## K2NiF4-type Ca2SiO4 (I4/mmm)
rMS-RPBEl results
mean electron mass: 0.65 m_e

## orthorhombic LiMoPO (Pmma), -2.4% biaxial strain parallel to (100)
DFT-r2SCAN results
longest distance from P to its first shell of neighbours: 2.494 Å
strain normal to the (100) plane: 1.262 %

## trigonal GeSi5 (P3m1), under uniaxial strain of +2.4% in the [11-20] direction, other dimensions fixed
DFT-PBEsol results
computed band gap: 0.00 eV

## AsSb2Se4 (R-3m)
rVV10 results
volume: 26.8 Å³/atom

## monoclinic Ag8In3 (C2/m)
DFT-r2SCAN results
lattice constant a: 9.397 Å
lattice constant b: 4.122 Å
lattice constant c: 10.91 Å
density: 9.850 g/cm³
mean distance to the nearest neighbour: 2.930 Å
β of the conventional cell: 105.7 °

## Al8Pb (I4/mmm)
PET-MAD-S 1.6 (machine-learned potential) results
energy of formation: 0.14 eV/atom

## Sc3O4Br (P4/mmm)
DFT-PBEsol results
volume: 14.1 Å³/atom

## rhombohedral RbAmO2F2 (R-3m)
DFT-PBEsol results
remark: doubtful
density of states within about 0.2 eV of the Fermi level: 0.938 states/eV per atom
spin polarisation near the Fermi level: 100 %

## orthorhombic Ag2HgGeTe4 (Pmn2_1)
DFT-r2SCAN results
reflectance at 589 nm: 33.40 %
refractive index at 589 nm: 3.405
extinction coefficient at 589 nm: 1.023
refractive index at 193 nm: 1.494
extinction coefficient at 193 nm: 1.913

## trigonal Cd2Zn4S5Te (P3)
GW (G0W0@r2SCAN) results
computed smallest direct gap: 2.806 eV

## B2 HfRu (Pm-3m), -1.5% [111] uniaxial strain
PET-MAD-S 1.6 (machine-learned potential) results
volume: 16.9 Å³/atom
measured: unstrained HfRu (Pm-3m): volume = 16.77 Å³/atom (diffraction)

## triclinic C14H8Hg2I4S6 (P-1), (001) in-plane biaxial strain of +2.25%, no out-of-plane cell relaxation
PBEsol+D3(BJ) results
computed band gap: 1.93 eV

## tetragonal Fr2AsOF5 (I4mm), -1.6% [110] uniaxial strain
DFT (LDA) results
volume: 19.7 Å³/atom

## rhombohedral Rb2CaSe2O8 (R-3m), (0001) in-plane biaxial strain of -2.25%, no out-of-plane cell relaxation
DFT-HSE06 results
computed smallest direct gap: 6.123 eV
energy relative to the unstrained cell: 6.120 meV/atom
mean in-plane stress, positive in tension: -2.548 GPa

## tetragonal NiAg6 (I4/mmm)
GFN1-xTB (tight binding) results
volume: 17.8 Å³/atom

## triclinic Pb4H6Cl10Si4 (P-1), at a pressure of 1.5 GPa
r2SCAN+D3(BJ) results
lattice constant a: 6.370 Å
lattice constant b: 9.299 Å
lattice constant c: 9.521 Å
density: 4.077 g/cm³
mean distance to the nearest neighbour: 1.933 Å
shortest distance from Cl to its first shell of neighbours: 2.039 Å